DFT-r2SCAN predicts that NaCa2OsO6 [P21/c] (remark: the magnetic order is undecided) has a maximum magnetic moment on an individual atom of 0.42 μB, a spontaneous magnetization of 0.09 T, a Fermi-level spin polarization magnitude of 100 % and a ferromagnetic stabilization energy relative to the lowest competing magnetic order of 3 meV per magnetic atom.

DFT-r2SCAN gives Sc6VO12 [R-3] a maximum magnetic moment on an individual atom of 0.11 μB, a spontaneous magnetization of 0.06 T, a Fermi-level spin polarization magnitude of 91 % and a ferromagnetic stabilization energy relative to the lowest competing magnetic order of 29 meV per magnetic atom.

DFT-r2SCAN predicts that iron(II) thiocyanate [C2/m] has a maximum magnetic moment on an individual atom of 3.24 μB, a spontaneous magnetization of 0.00 T and a ferromagnetic stabilization energy relative to the lowest competing magnetic order of -13 meV per magnetic atom. As measured, Fe(SCN)2 (C2/m) has an ordered moment of 4.95 μB (for Fe, 10 K, neutron powder diffraction).

DFT-r2SCAN gives Ce2MgCu2 [P4/mbm] (remark: the magnetic order is undecided) a maximum magnetic moment on an individual atom of 0.97 μB, a spontaneous magnetization of 0.00 T and a Fermi-level spin polarization magnitude of 0.00 %.

DFT-r2SCAN predicts that cubic PuAl3 has a maximum magnetic moment on an individual atom of 4.93 μB, a spontaneous magnetization of 0.00 T, a Fermi-level spin polarization magnitude of 0.00 % and a ferromagnetic stabilization energy relative to the lowest competing magnetic order of -177 meV per magnetic atom.

DFT-r2SCAN predicts that Cr3BO6 [Pnma] (remark: the magnetic order is undecided) has a maximum magnetic moment on an individual atom of 2.31 μB, a spontaneous magnetization of 0.00 T and a ferromagnetic stabilization energy relative to the lowest competing magnetic order of -36 meV per magnetic atom.

DFT-r2SCAN gives Mg2NiTa2O8 [C2/c] (remark: the magnetic order is undecided) a maximum magnetic moment on an individual atom of 1.67 μB, a spontaneous magnetization of 0.16 T and a ferromagnetic stabilization energy relative to the lowest competing magnetic order of 0.0 meV per magnetic atom.

DFT-r2SCAN predicts that PrMn2Si2 [I4/mmm] (remark: 4f moments left out) has a maximum magnetic moment on an individual atom of 3.46 μB, a spontaneous magnetization of 0.00 T, a Fermi-level spin polarization magnitude of 0.00 % and a ferromagnetic stabilization energy relative to the lowest competing magnetic order of -89 meV per magnetic atom.

DFT-r2SCAN predicts that Fe3InSn2 [P6/mmm] has a maximum magnetic moment on an individual atom of 2.53 μB, a spontaneous magnetization of 0.00 T, a Fermi-level spin polarization magnitude of 0.00 % and a ferromagnetic stabilization energy relative to the lowest competing magnetic order of -18 meV per magnetic atom.

DFT-r2SCAN gives TiMnFe4 [F-43m] a maximum magnetic moment on an individual atom of 3.64 μB, a spontaneous magnetization of 1.71 T, a Fermi-level spin polarization magnitude of 70 % and a ferromagnetic stabilization energy relative to the lowest competing magnetic order of 136 meV per magnetic atom.

DFT-r2SCAN gives Tb2Mg3Co2 [Cmmm] (remark: 4f moments left out) a maximum magnetic moment on an individual atom of 1.46 μB, a spontaneous magnetization of 0.00 T, a Fermi-level spin polarization magnitude of 0.00 % and a ferromagnetic stabilization energy relative to the lowest competing magnetic order of -28 meV per magnetic atom.

r²SCAN+U predicts that ScV2O6 [P21] (remark: the magnetic order is undecided) has a maximum magnetic moment on an individual atom of 0.79 μB, a spontaneous magnetization of 0.12 T and a ferromagnetic stabilization energy relative to the lowest competing magnetic order of 0.0 meV per magnetic atom.

r²SCAN+U predicts that Sr2CuF6 [Cmce] (remark: the magnetic order is undecided) has a maximum magnetic moment on an individual atom of 0.79 μB, a spontaneous magnetization of 0.09 T and a ferromagnetic stabilization energy relative to the lowest competing magnetic order of 0.0 meV per magnetic atom.

r²SCAN+U predicts that Cu(ClO3)2 [P21] (remark: the magnetic order is undecided) has a maximum magnetic moment on an individual atom of 0.73 μB, a spontaneous magnetization of 0.09 T and a ferromagnetic stabilization energy relative to the lowest competing magnetic order of 0.0 meV per magnetic atom.

r²SCAN+U gives Ra4MnTiO8 [Cmmm] a maximum magnetic moment on an individual atom of 2.66 μB, a spontaneous magnetization of 0.00 T and a ferromagnetic stabilization energy relative to the lowest competing magnetic order of -5 meV per magnetic atom.

r²SCAN+U predicts that Fe2P2O7 [P21/c] has a maximum magnetic moment on an individual atom of 3.44 μB, a spontaneous magnetization of 0.00 T and a ferromagnetic stabilization energy relative to the lowest competing magnetic order of -2 meV per magnetic atom.